First-principles data

Ga4TeSe2S (P3m1), Pb substituting for Ga (site 2 of 4), 1 in 16
functional: DFT (LDA)
remark: doubtful: it includes the strain energy of another functional's geometry
substitution energy: 1.55 eV

brownmillerite Sr2In2O5 (Ima2)
functional: SevenNet-0 (machine-learned potential)
E_form: -2.15 eV per atom

SnIn₃ (I4/mmm, tetragonal)
functional: DFT-r2SCAN
E_form: 0.06 eV per atom

Al₂GaInP₄(010) slab (Cm, monoclinic), slab thickness = 9.9 Å
functional: PET-MAD-S 1.6 (machine-learned potential)
surface energy per unit area: 0.87 J/m2

sinoite (Si₂N₂O), (110) surface, slab thickness = 9.4 Å
functional: DFT-r2SCAN
IP: 6.90 eV

CuLiCo₂O₈ (Immm, orthorhombic)
functional: MACE-MPA-0 (machine-learned potential)
highest Gamma-point phonon wavenumber of the calculated cell: 655.7 cm^-1
E_mix (ref. CoCuO₄ and CoLiO₄, both Cmmm): 8.824 meV atom⁻¹

ZnCdSe₂(112̄0) slab (P3m1, trigonal), slab thickness = 8.3 Å
functional: HSE06@PBE
calculated E_gap: 2.66 eV
experiment: bulk ZnCdSe2 (alloy, F-43m): band gap = 2.1 eV (experimental value quoted from Adachi's 2009 compilation)

NbZr₂Hf₂C₃N₂ (Imm2, orthorhombic)
functional: DFT-PBEsol
volume: 11.8 Å³/atom